Calculations on hexagonal CaFCl (P6_3/mmc) with DFT-PBE yield a cell parameter a of 3.925 Å, a unit-cell edge length c of 8.406 Å, a calculated density of 2.799 g/cc, an average distance from each atom to its closest neighbor of 2.541 Å, a shortest bond length from F to its first coordination sphere of 2.266 Å and a maximum first-shell bond length around fluorine of 2.266 Å.
With DFT-PBEsol, we obtain for monoclinic YSc3B2N6 (Cm) (under biaxial strain of -1% in the (100) plane) a cell parameter a of 12.24 Å, a unit-cell edge length b of 3.598 Å, a unit-cell edge length c of 7.951 Å, a calculated density of 3.196 g/cc, an average distance from each atom to its closest neighbor of 1.682 Å and a shortest bond length from B to its first coordination sphere of 1.325 Å.
Calculations on orthorhombic Ni4PdCoFe2 (Pmmm) with DFT-PBEsol yield a cell parameter a of 3.526 Å, a unit-cell edge length b of 3.605 Å, a unit-cell edge length c of 7.052 Å, a calculated density of 9.483 g/cc, an average distance from each atom to its closest neighbor of 2.469 Å and a shortest bond length from Ni to its first coordination sphere of 2.451 Å.
Calculations on orthorhombic MoZrO4F2 (Pmmm) with DFT-PBE yield a cell parameter a of 3.908 Å, a unit-cell edge length b of 4.153 Å, a unit-cell edge length c of 7.943 Å, a calculated density of 3.724 g/cc and an average distance from each atom to its closest neighbor of 1.932 Å.
With r²SCAN+D3(BJ), we obtain for orthorhombic ReMo2TaS8 (Pmm2) (under biaxial strain of -1.5% in the (010) plane) a cell parameter a of 3.134 Å, a unit-cell edge length b of 12.43 Å, a unit-cell edge length c of 5.432 Å, a calculated density of 6.398 g/cc, an average distance from each atom to its closest neighbor of 2.391 Å and a shortest bond length from S to its first coordination sphere of 2.384 Å.
Calculations on NbRu (P4/mmm) with DFT-PBEsol (remark: doubtful: the k-mesh, or the interpolation on it, may be too coarse) yield a cell parameter a of 3.041 Å and a unit-cell edge length c of 3.348 Å. Experimentally, NbRu (P4/mmm) has a = 3, c = 3.38 Å (diffraction).
With DFT-PBE, we obtain for hexagonal CuAg2Co (P-6m2) a cell parameter a of 2.759 Å, a unit-cell edge length c of 8.989 Å, a calculated density of 9.478 g/cc and an average distance from each atom to its closest neighbor of 2.754 Å.
Calculations on orthorhombic Cu3Ni (Cmmm) (P = 3 GPa) with DFT-r2SCAN yield a cell parameter a of 2.652 Å, a unit-cell edge length b of 4.075 Å, a unit-cell edge length c of 8.167 Å, a calculated density of 9.380 g/cc, an average distance from each atom to its closest neighbor of 2.418 Å and a shortest bond length from Ni to its first coordination sphere of 2.413 Å.
Calculations on CsCl-type lithium auride (Pm-3m) with DFT-r2SCAN (remark: doubtful) yield a cell parameter a of 3.079 Å, an average distance from each atom to its closest neighbor of 2.667 Å, a shortest bond length from Li to its first coordination sphere of 2.667 Å and a maximum first-shell bond length around lithium of 2.667 Å.
Calculations on monoclinic Ti3Hf4N7 (C2/m) (uniaxially strained by +1% along [010]) with DFT-r2SCAN yield a cell parameter a of 13.64 Å, a unit-cell edge length b of 3.148 Å, a unit-cell edge length c of 7.633 Å, a calculated density of 10.47 g/cc, an average distance from each atom to its closest neighbor of 2.168 Å and a shortest bond length from Ti to its first coordination sphere of 2.157 Å.
Calculations on rhombohedral AgNb2LiO6 (R32) (uniaxially strained by +2% along [0001]) with DFT-PBEsol yield a cell parameter a of 5.299 Å, a unit-cell edge length c of 14.06 Å, a calculated density of 5.777 g/cc, an average distance from each atom to its closest neighbor of 2.023 Å, a shortest bond length from Nb to its first coordination sphere of 1.984 Å and a maximum first-shell bond length around niobium of 2.000 Å.
Calculations on tetragonal Y2MgO4 (I4/mmm) (P = 8 GPa) with DFT-r2SCAN yield a cell parameter a of 3.700 Å, a unit-cell edge length c of 11.64 Å, a calculated density of 5.544 g/cc, an average distance from each atom to its closest neighbor of 2.004 Å, a shortest bond length from O to its first coordination sphere of 1.850 Å and a maximum first-shell bond length around oxygen of 2.142 Å.
With DFT-r2SCAN, we obtain for RhHgPb4 (I422) a cell parameter a of 7.294 Å, a unit-cell edge length c of 5.740 Å, a calculated density of 12.31 g/cc, an average distance from each atom to its closest neighbor of 3.023 Å, a shortest bond length from Rh to its first coordination sphere of 2.870 Å and a maximum first-shell bond length around rhodium of 3.100 Å.
Calculations on cubic ordered Si0.25Ge0.75C (P-43m) (under biaxial strain of -3% in the (111) plane) with DFT-PBEsol yield a cell parameter a of 4.435 Å, a calculated density of 5.604 g/cc, an average distance from each atom to its closest neighbor of 1.890 Å, a shortest bond length from C to its first coordination sphere of 1.860 Å, a maximum first-shell bond length around carbon of 1.963 Å and a (111) out-of-plane strain of 0.820 %.
With rVV10, we obtain for hexagonal GST-147 a cell parameter a of 4.377 Å, a unit-cell edge length c of 23.96 Å, a calculated density of 6.068 g/cc and an average distance from each atom to its closest neighbor of 3.073 Å. In the lab, it shows a = 4.21, c = 23.65 Å (hexagonal) and a density of 6.503 g/cm³ (trigonal, calculated from lattice parameters).
Calculations on B2NAs (P-4m2) with DFT-PBE yield a cell parameter a of 2.998 Å, a unit-cell edge length c of 4.306 Å, a calculated density of 4.743 g/cc, an average distance from each atom to its closest neighbor of 1.788 Å, a shortest bond length from N to its first coordination sphere of 1.721 Å and a maximum first-shell bond length around nitrogen of 1.721 Å.